First-principles data

| Compound | Symmetry | Case | Method | Remark | Formation energy [eV/atom] | experiment |
|---|---|---|---|---|---|---|
| CaYIr2Ga | No. 44 | - | HSE06 | - | -0.79 | - |
| W3GaC2 | P63/mmc | - | AM05 | doubtful: it includes the strain energy of another functional's geometry | 0.12 | - |
| Sc4CoCu3 | No. 123 | - | MACE-MPA-0 (machine-learned potential) | - | -0.30 | - |
| K4HgP2 | No. 166 | - | LDA | doubtful: it includes the strain energy of another functional's geometry | -0.40 | - |
| Ag2In2Te3Se | No. 7 | - | PBEsol | - | -0.25 | - |
| Co5Al | Amm2 | spins ferromagnetic | BEEF-vdW | doubtful: it includes the strain energy of another functional's geometry | -0.09 | - |
| TaNbPtCo3 | No. 160 | - | TPSS | doubtful: it includes the strain energy of another functional's geometry | -0.23 | - |
| La12Zn3Al | No. 123 | - | SG4 | doubtful: it includes the strain energy of another functional's geometry | -0.09 | - |
| Cs2BeSi | No. 63 | - | PET-OMat-S (machine-learned potential) | - | 0.18 | - |
| NiCu6 | No. 148 | - | PBEsol | - | 0.00 | - |
| Pd5AuSb | No. 123 | - | r2SCAN | - | -0.26 | - |
| MnNi5Ga6 | No. 71 | - | r2SCAN | not the ground state; doubtful: it relaxed to a cell whose proportions differ from the given one's by over 8% | -0.31 | - |
| Pb2HfNbO6 | No. 123 | - | r2SCAN | - | -2.51 | - |
| Sn7S5Se2 | R-3m | - | TM | doubtful: it includes the strain energy of another functional's geometry | -0.48 | - |
| PbMnCdF6 | No. 149 | - | PBEsol | - | -2.24 | - |
| Sc2ZnGeO5 | No. 156 | - | RPA@r2SCAN | - | -2.47 | - |
| CuTlSe2 | No. 115 | - | MACE-MPA-0 (machine-learned potential) | - | -0.24 | CuTlSe2 (I-42d): formation enthalpy -97.22 kJ/mol (298 K, EMF with liquid electrolyte) |
| Ni2MnTaO6 | No. 146 | - | r2SCAN | - | -2.03 | - |
| Mg4ZnCdO6 | No. 5 | - | PBEsol | - | -2.25 | - |
| BeMnTe2 | No. 122 | - | PBEsol | - | -0.14 | - |
| SrBa2YTe4 | No. 10 | - | AM05 | doubtful: it includes the strain energy of another functional's geometry | -1.62 | - |
| WPt2SSe5 | No. 156 | - | r2SCAN-L | doubtful: it includes the strain energy of another functional's geometry | -0.33 | - |
| Y2Hf3ZrRh6 | No. 107 | - | PET-OMat-S (machine-learned potential) | - | -0.86 | - |
| URhP2 | No. 129 | - | r2SCAN | - | -0.89 | - |
| Ba3ZnO4 | No. 38 | - | LDA | doubtful: it includes the strain energy of another functional's geometry | -2.29 | - |
| TiMo2Ni | No. 166 | - | r2SCAN | - | 0.28 | - |
| In4Ga3N2As5 | No. 160 | - | r2SCAN | - | -0.14 | - |
| In2Al4As3P3 | No. 156 | - | PBEsol | - | -0.38 | - |
| Mg2CdSe2Te | No. 36 | - | PBEsol | - | -0.89 | - |
| TaSiCSn | No. 25 | - | MACE-MPA-0 (machine-learned potential) | - | 0.64 | - |
| Fe2Co5 | Immm | - | r2SCAN | doubtful: it includes the strain energy of another functional's geometry | 0.00 | - |
| Hf2Sn2S5Se3 | No. 156 | - | rev-vdW-DF2 | - | -1.00 | - |